Computed values

Crystal & Symmetry & Case & Functional & Volume [Å³/atom] & lab value \\
\hline
Se5 Ta1 V1 & No. 107 & - & PET-MAD-S 1.6 (machine-learned potential) & 37.0 & - \\
Hg4 S2 Se1 Te1 & No. 156 & ordered, space group P3m1, 40% unlike pairs & MACE-MPA-0 (machine-learned potential) & 30.6 & - \\
face-centered cubic Al & - & - & PW91 & 16.6 & volume 16.41 Å³/atom (diffraction) \\
high quartz (SiO2) & - & - & GGA-PBE & 14.0 & volume 13.23 Å³/atom (diffraction) \\